DFT results

At the r²SCAN+rVV10 level, Nb₉O₂₁(AsO₄) in C2, #5 shows a mean atomic volume of 13 Å^3/atom. At the DFT-r2SCAN level, an InGaTe(110) slab in I4₁md, #109 shows a surface energy per unit area of 0.4 J/m². According to the study of doping limits (r²SCAN, against HSE06's band edges), Na₂MgSiO₄ in Pc, #7 has an n-type dopability limit below the conduction-band minimum (CBM) of 0.03 eV and a p-type Fermi-level pinning energy above the valence-band maximum of 1.42 eV. At the r²SCANh level, Cu₈Ge₈O₇N₈S in Cm, #8 shows a mean atomic volume of 13 Å^3/atom. At the r²SCAN+rVV10 level, HgMnCl₄ in P2/m, #10 shows a D_calc of 4.57 g cm⁻³, a decomposition energy (negative if stable) of 24 meV per atom and a cohesive energy per atom of 2.81 eV per atom. At the DFT-r2SCAN level, the point defect Bᵢ in Pt₈Al in I4/mmm, #139 shows a binding energy of an extra boron atom to the host lattice of 0.13 eV, a ΔV on adding one B atom of 10.1 Å3 and a net spin moment change of the simulation cell after inserting one boron atom of 0.00 μ_B. At the DFT-r2SCAN level, CuZr4Te8 in F-43m shows a shear modulus G of 20 GPa and a Young's modulus of elasticity of 53 GPa. According to r²SCAN+rVV10, Sc₃AsSe₂ in Immm, #71 has an elongation of the equilibrium crystal shape of 1.01, a flatness of the Wulff construction of 1.016, a weighted surface energy of the Wulff shape of 0.78 J/m², a formation energy ΔEf for a 5 nm crystallite of -1.666 eV per atom and a sphericity of the equilibrium crystal shape of 0.82. According to G0W0@r²SCAN, zincblende aluminum nitride (start: r²SCAN) has a smallest direct quasiparticle gap from G0W0 on top of r2SCAN of 6.33 eV and a r2SCAN-based G0W0 direct–fundamental gap difference of 0.98 eV. In experiments on AlN (F-43m), the smallest direct gap is 5.93 eV (film, spectroscopic ellipsometry). According to HSEsol, ZnIn₂SnP₄ in I4̄2m, #121 has a mean atomic volume of 24 Å^3/atom. At the DFT-r2SCAN level, a W₃Al(111) slab in Pm3̄n, #223 shows a work function φ of 4.3 eV. According to DFT-r2SCAN, La₃InTe₂ in Immm, #71 has an E_form of -1.4 eV per atom.